With MACE-MPA-0 (machine-learned potential), we obtain for tetragonal Zr3AgZn2 (P4/mmm) a frequency of the lowest Γ-point optical mode (negative values denote imaginary frequencies) of 74.58 cm-1.
With MACE-MPA-0 (machine-learned potential), we obtain for rhombohedral Ba2AuO2Br (R-3m) an elastic constant C44 of 10.38 GPa, an isotropic Poisson ratio (VRH) of 0.355, a polycrystalline P-wave velocity of 3.009 km/s, an aggregate shear-wave velocity VS of 1.428 km/s and a θD^el of 156.7 K.
Calculations on monoclinic molybdenum diphosphide (MoP2) (C2/m) (same cell size and shape as NbP2) with r2SCAN meta-GGA (remark: without LO-TO splitting) yield a highest optical phonon frequency at Γ of 367 cm-1.
With DFT (PBEsol), we obtain for orthorhombic ordered NbAs0.125P0.875 (Cmm2) (pressurized to 6 GPa) a density of states N(E) averaged over approximately EF ± 0.4 eV of 0.239 states/eV per atom.
With DFT (PBEsol), we obtain for In3GaAlSb5 (Cm) (remark: without LO-TO splitting) a highest optical phonon frequency at Γ of 299 cm-1.
Calculations on Al4SnSiTe2 (I-4) (on the lattice of Al4SnSiSe2) with DFT (PBEsol) (remark: without LO-TO splitting) yield a highest optical phonon frequency at Γ of 486 cm-1.
With HSEsol, we obtain for orthorhombic VZn3 (Cmcm) a density of states N(E) averaged over approximately EF ± 0.2 eV of 0.248 states/eV per atom, a spin polarization near EF of -27.12 % and a highest spin magnetic moment among all atomic sites of 1.435 μB.
With HSE06 hybrid DFT, we obtain for tetragonal MgLaPd2Ga (I-4m2) a cell volume per atom of 21 Å³ per atom.
Calculations on NaLi2MoF6 (R-3) (+3% uniaxial strain along [0001], other dimensions held) with PBEsol+DMFT yield a largest persistent d-electron local moment in the paramagnet of 2.881 μB and a highest instantaneous on-site magnetic moment of the d electrons of 2.971 μB.
With r2SCAN+D3(BJ), we obtain for La2YCuO6 (P2/m) a mean clamped-ion dielectric constant of 5.299 and a n_avg (long-wavelength limit, mean over directions) of 2.302.
Calculations on In3Ga3Sb2AsP3 (Cm) with r2SCAN meta-GGA yield a formation energy from the elements of -0.3 eV atom⁻¹.
With r2SCAN meta-GGA, we obtain for rhombohedral Na3TiF7 (R3m) (remark: doubtful) a harmonic average of the effective mass of holes over crystal directions of 3.720 m0.
Calculations on ScZrBi (I4/mmm) with r2SCAN meta-GGA yield a formation energy from the elements of -0.6 eV atom⁻¹.
With r2SCAN meta-GGA, we obtain for tetragonal Ag2ZnCl4 (I-42m) a harmonic average of the effective mass of holes over crystal directions of 1.374 m0, a Hill-averaged shear modulus GH of 1.78 GPa, a modulus of elasticity (Hill average) of 5.09 GPa, an elastic constant C11 of 13.63 GPa and an elastic constant C12 of 10.89 GPa.
Calculations on monoclinic Sr4AsI5 (C2/m) with PET-OMat-S (machine-learned potential) yield a cell volume per atom of 44 Å³ per atom.
Calculations on CuSi (Immm) (at 5 GPa) with HSE06 hybrid DFT yield a cell volume per atom of 14 Å³ per atom.
Experimentally, SO2 (Aea2) at ambient pressure has a volume of 18.45 Å³/atom (143 K, diffraction). With DFT-LDA, we obtain for monoclinic sulfur dioxide (SO2) (P21) (pressurized to 6 GPa) a cell volume per atom of 12 Å³ per atom.
With DFT-LDA, we obtain for In3AlP3Sb (R3m) (remark: doubtful: the gap is so narrow that the bands may be inverted) an effective mass of electrons of 0.05 m0.
Calculations on tetragonal BaAu2O4 (I41/a) (uniaxial strain ∥ [001]: -1.2%) with r2SCAN meta-GGA yield an average transverse strain of 0.542 %.
Calculations on hexagonal dichromium nitride (Cr2N) (P63/mmc) with DFT (PBEsol) (remark: without LO-TO splitting) yield a highest optical phonon frequency at Γ of 630 cm-1.
Calculations on trigonal Co2NiSi6 (P-3m1) with mBEEF yield a cell volume per atom of 12 Å³ per atom.
With r2SCAN meta-GGA, we obtain for ScCuS2 (P3m1) a frequency of the lowest Γ-point optical mode (negative values denote imaginary frequencies) of 100.3 cm-1.
Calculations on monoclinic YInBr6 (C2) with LDA (VWN) (remark: doubtful: it includes the strain energy of another functional's geometry) yield a ΔE_mix vs. C2/m InBr3 and C2/m YBr3 of 14.65 meV/atom.
Calculations on rhombohedral Au3AgZn4 (R-3m) ([0001], [11-20] shear strain component = +2.25%) with HSE03 yield a calculated E_gap of 0.0 eV.
With r2SCAN meta-GGA, we obtain for cubic Li8PoTe3 (Pm-3m) a cell volume per atom of 24 Å³ per atom.
With r2SCAN+SOC, we obtain for trigonal ordered InP0.5Sb0.5 (P3m1) a cell volume per atom of 30 Å³ per atom.
Calculations on tetragonal SrPbP (P4/nmm) with r2SCAN+SOC yield a cell volume per atom of 30 Å³ per atom.
Calculations on monoclinic TaNb3Pt (Cm) with PET-OMat-S (machine-learned potential) yield a formation energy from the elements of -0.2 eV atom⁻¹.
With r2SCAN+SOC, we obtain for rhombohedral BaTaP2 (R-3m) a cell volume per atom of 22 Å³ per atom.
With HSE06 hybrid DFT, we obtain for monoclinic PbHgTeSe (Cm) a calculated minimum direct energy gap of 1.575 eV and a harmonic average of the effective mass of holes over crystal directions of 0.429 m0.
With DFT (PBEsol), we obtain for Ga2SiS (I-42d) an εs of 16.
With r2SCAN meta-GGA, we obtain for tetragonal Li3InAl2S6 (I-4) (same cell size and shape as Li3InAl2Se6) (remark: without LO-TO splitting) a highest optical phonon frequency at Γ of 442 cm-1.